Simulation summary

## Al1 As1 Ga1 Sb1 [Cm, No. 8], superlattice, 4/4 stacking
HSE06@PBE results
theoretical band gap: 1.23 eV

## Ge1 Se2, 2D slab
DFT (PBE) results
theoretical band gap: 0.00 eV

## ordered Ta0.5Nb0.5C [Pmm2, No. 25]
DFT-LDA results
theoretical band gap: 0.00 eV

## In1 Te1, 2D slab, untwisted bilayer, Te facing a hollow of the other layer
HSE03 results
theoretical band gap: 1.41 eV

## Fe4Sb2TeSe [P-6m2], 2 + 2 superlattice
r2SCAN meta-GGA results
theoretical band gap: 0.00 eV

## 3R-WS2
HSE06@PBE results
theoretical band gap: 1.35 eV
experimental value: optical gap 2.07 eV (3R)

## Li1 Na1 Sb2 Se4 [Pmm2, No. 25], superlattice, 3/3 stacking
DFT (PBE) results
remark: doubtful: the gap is so narrow that the bands may be crossed or inverted
theoretical band gap: 0.07 eV

## Ag2 Al1 Ta1 [Pccm, No. 49], superlattice, 2/2 stacking
RPBE results
theoretical band gap: 0.00 eV

## MoWS2Se2 [P-6m2], 1 + 1 superlattice
GW (G0W0@PBE) results
theoretical band gap: 1.06 eV
experimental value: MoWS2Se2 (alloy, P63/mmc): optical gap 1.74 eV (nanostructure, UV-Vis absorbance)

## Se2 Ta1, 2D slab, 2L, parallel orientation, Se eclipsing Se
DFT (PBE) results
theoretical band gap: 0.00 eV

## ZnCdHg2S4 [Pm], 2 + 2 superlattice
PW91 results
theoretical band gap: 0.45 eV

## PdCl2 [C2/c]
DFT-LDA results
theoretical band gap: 0.58 eV

## ordered InSe0.5S0.5, 2D slab, two monolayers stacked with a 180° twist, sulfur above indium
HSE06@PBE results
theoretical band gap: 1.85 eV

## SnGe3S2Te2 [Pm]
r2SCAN+rVV10 results
theoretical band gap: 0.62 eV

## ordered TaAs0.5P0.5 [Cm, No. 8]
r2SCAN meta-GGA results
theoretical band gap: 0.00 eV

## Nb1 S2, 2D slab
LDA+SOC results
theoretical band gap: 0.00 eV